Calculated properties

[EV93] CdLi2Co6Si3 [Cmmm, orthorhombic], same cell size and shape as Co6Zn2CdSi3 (remark: doubtful: the cells may be in different spin or electronic states, so their differences needn't come from the stated change): DOS within ~0.4 eV of EF = 0.743 states/eV per atom
[rev-vdW-DF2] VSeS [R-3m, rhombohedral], same cell size and shape as TaSeS: DOS within ~0.4 eV of EF = 0.714 states/eV per atom, spin polarization P close to the Fermi level = 40.82 %, max. atomic spin moment ms = 1.063 Bohr magnetons
[r²SCAN+rVV10] Al8Fe4La [I4/mmm, tetragonal], (001) plane strained biaxially by -1.5%: DOS within ~0.4 eV of EF = 0.508 states/eV per atom, spin polarization P close to the Fermi level = -41.65 %, max. atomic spin moment ms = 1.984 Bohr magnetons
[WC] Fe2ZnO4 [I41/amd, tetragonal]: DOS within ~0.4 eV of EF = 0.629 states/eV per atom, max. atomic spin moment ms = 3.511 Bohr magnetons [experimental value: Fe2ZnO4 (Fd-3m): ordered moment 3 μB (single crystal, for Fe, 6 K, single-crystal neutron diffraction)]